{"formula": "In2Ga4N3As3", "sg": "Cm", "case": "sulfur-on-arsenic substitution (4-fold site), 16.7% S-doped", "xc": "r2SCAN", "unit-cell edge length a [Å]": 12.81, "lattice parameter b [Å]": 3.688, "unit cell dimension c [Å]": 9.688, "average of the 4 shortest interatomic distances from the doping site [Å]": 2.531, "change in cell volume per atom [%]": 0.053}
{"formula": "cobalt metal(0 0 1) surface", "sg": "Fm-3m", "case": "19.1 Å slab", "xc": "PET-OMat-S (machine-learned potential)", "γ_surf [J m⁻²]": 2.60, "observed": "Co (Fm-3m): mean surface energy = 1.95 J/m² (solid at melting point)"}
{"formula": "Ni3Sn4 intermetallic", "sg": "C2/m", "xc": "PET-OMat-S (machine-learned potential)", "volume per atom [Å^3/atom]": 18.2, "observed": "volume = 17.86 Å³/atom (diffraction)"}
{"formula": "monoclinic CoGe", "sg": "C2/m", "case": "(100) surface, 11.4 Å film", "xc": "r2SCAN", "work function Φ [eV]": 4.51}
{"formula": "Sn2CGe", "sg": "P-4m2", "case": "nitrogen-on-carbon substitution, 25% N-doped", "xc": "PBEsol", "density of states within about 0.4 eV of the Fermi energy [states/eV per atom]": 0.245}
{"formula": "tantalum tungsten nitride (TaWN2)", "sg": "P-6m2", "case": "neutral tungsten vacancy, 36-atom host supercell", "xc": "PBEsol", "average outward relaxation of the first-neighbor shell around the defect [Å]": 0.054, "largest displacement of a host atom [Å]": 0.123}
{"formula": "cadmium diarsenide", "sg": "I4_122", "xc": "PBE0", "calculated band gap Eg [eV]": 1.72, "observed": "band gap = 1.0 eV (298 K)"}
{"formula": "SbNbSe4", "sg": "P2/m", "xc": "PBE+D3(BJ)", "volume per atom [Å^3/atom]": 24.0}